[PBEsol] Sr2Ni2As2N(010) surface (C2/m), d_slab = 9.9 Å: DOS within ~0.2 eV of EF = 0.607 states/eV per atom
[rev-vdW-DF2] La2Pt2SiGe3 (Amm2): calculated VBM–CBM gap = 0.0 eV
[revTPSS] NaAlSe2 (C2/c), I substituting for Se, 1 in 16 (remark: doubtful): net μ_spin per cell = 0.081 Bohr magnetons, largest local spin magnetic moment μ_spin = 0.017 Bohr magnetons
[PBEsol] ZrTi3C2Se2 (P3m1): formation energy from the elements = -1.2 eV/atom
[LDA] hafnium zirconium tin selenide Hf2ZrSnSe8 (P3m1), As on the Se site (site 3 of 8), 1 out of 24: calculated electronic gap between occupied and empty levels = 0.000 eV
[PET-OMAD-S (machine-learned potential)] intermetallic Ag3Cu4 (Cm): formation energy from the elements = 0.1 eV/atom
[GW (G0W0 from r2SCAN)] chalcopyrite zinc tin diarsenide, Be on the Zn site, 1 out of 8: calculated width of the largest electronic gap close to EF = 0.716 eV, calculated electronic gap between occupied and empty levels = 0.716 eV [experimental value: undoped ZnSnAs2 (I-42d): band gap = 0.75 eV]
[PBEsol] scandium cobalt tin germanide ScCo4Sn2Ge4 (I-42m): min. optical phonon freq. at Γ (imag. as negative) = 66.25 1/cm
[PBEsol] vanadium germanide V5Ge (Cmmm), (010) surface, d_slab = 12.2 Å: surface energy σ = 3.3 J m-2
[r2SCAN] magnesium vanadium oxide MgVO3 (Cmcm): calculated width of the largest electronic gap close to EF = 2.091 eV, calculated electronic gap between occupied and empty levels = 1.763 eV
[PBEsol] scandium aluminum oxide Sc3AlO6 (Cmc2_1): shear modulus (VRH average) = 75.03 GPa, E_Hill = 196.7 GPa, ν_VRH = 0.311
[PBEsol] manganese zinc nitride MnZn2N3 (Cmc2_1), (110) surface, d_slab = 9.4 Å (remark: not the ground state; doubtful: the result may have an error that comes from the set-up or the analysis): largest local spin magnetic moment μ_spin = 1.543 Bohr magnetons